{"formula": "B20 GeRh", "sg": "P213, no. 198", "experimental value": "GeRh (Pnma): formation enthalpy = -113.8 kJ/mol (direct synthesis calorimetry)", "xc": "MACE-MPA-0 (machine-learned potential)", "enthalpy of formation [eV/atom]": -0.5}
{"formula": "ZnYSn2", "sg": "P4/mmm", "case": "on the lattice of MgYSn2", "xc": "HSEsol", "calculated bandgap energy [eV]": 0.0}
{"formula": "ILaO", "sg": "P4/nmm, no. 129", "xc": "PBEsol+D3", "enthalpy of formation [eV/atom]": -3.2}
{"formula": "Hf2S3Se5Zr2", "sg": "P3m1, no. 156", "case": "-1.5% biaxial strain in the (0001) plane", "xc": "rVV10", "cell volume per atom [Å³ per atom]": 24}
{"formula": "CuAu-ordered Ga0.5Al0.5N", "case": "at 6 GPa", "xc": "GLLB-SC", "calculated smallest direct gap [eV]": 4.814}
{"formula": "TiNbSiC", "sg": "P-3m1", "xc": "r²SCAN", "basal-plane resistivity due to electron-phonon scattering at 300 K [micro-ohm cm]": 18.03, "c-axis resistivity due to electron-phonon scattering at 300 K [micro-ohm cm]": 42.66, "electron-phonon coupling strength λ": 0.433, "conduction-electron mean free path at 300 K [nm]": 6.371}
{"formula": "AuMoTi", "sg": "P4/nmm, no. 129", "xc": "r²SCAN", "mass density [g/cm³]": 11.61, "⟨d_NN⟩ [angstrom]": 2.716, "lattice parameter a [angstrom]": 3.220, "c-axis lattice parameter [angstrom]": 9.404, "mean bond length between the Mo site and its 14 nearest neighbours [angstrom]": 2.929}
{"formula": "Al3CoIrNiZr3", "sg": "P-6, no. 174", "xc": "GGA-PBEsol", "electronic DOS in a window of about ±0.2 eV centered on the Fermi energy [states/eV per atom]": 0.521, "Voigt–Reuss–Hill shear modulus [GPa]": 70.87, "VRH-averaged elastic modulus E [GPa]": 185.4, "c11 [GPa]": 252.6, "c12 [GPa]": 92.61, "c13 [GPa]": 140.3}
{"formula": "Ca2O4Si", "sg": "Fddd, no. 70", "experimental value": "Ca2O4Si (phase not stated): Young's modulus = 140 GPa", "xc": "GGA-PBEsol", "Voigt–Reuss–Hill shear modulus [GPa]": 46.10, "VRH-averaged elastic modulus E [GPa]": 120.7, "Poisson's ratio (Voigt–Reuss–Hill average)": 0.309, "polycrystalline longitudinal sound velocity [km s⁻¹]": 7.277, "S-wave velocity of the polycrystalline material [km s⁻¹]": 3.826}
{"formula": "Pb4STe3", "sg": "C2/m", "xc": "GGA-PBEsol", "calculated bandgap energy [eV]": 0.6}
{"formula": "ZrNbVN3", "sg": "P-3m1", "xc": "r²SCAN", "cell volume per atom [Å³ per atom]": 10}
{"formula": "Mg3S2Se4Zn3", "sg": "Cm, no. 8", "case": "-1% uniaxial strain along [010]", "xc": "r²SCAN", "lowest optical phonon frequency at Γ (imaginary shown as negative) [1/cm]": 53.31}
{"formula": "CNNaO", "sg": "R-3, no. 148", "xc": "HISS+SOC", "calculated bandgap energy [eV]": 6.9}
{"formula": "MnNi4Pd", "sg": "F-43m, no. 216", "xc": "vdW-DF-cx", "electronic DOS in a window of about ±0.2 eV centered on the Fermi energy [states/eV per atom]": 1.242, "highest spin moment of any atom [μ_B]": 3.631}
{"formula": "AlAsSeSn", "sg": "P3m1, no. 156", "xc": "r²SCAN+D3(BJ)", "enthalpy of formation [eV/atom]": -0.4}
{"formula": "SiGeO4", "sg": "P1", "case": "+1% biaxial strain in the (100) plane, other dimensions held", "xc": "HSE06+BSE", "exciton binding energy (lowest direct state) [eV]": 1.223, "lowest bright exciton energy [eV]": 5.355, "refractive index at λ = 589 nm from the Bethe–Salpeter equation": 1.698}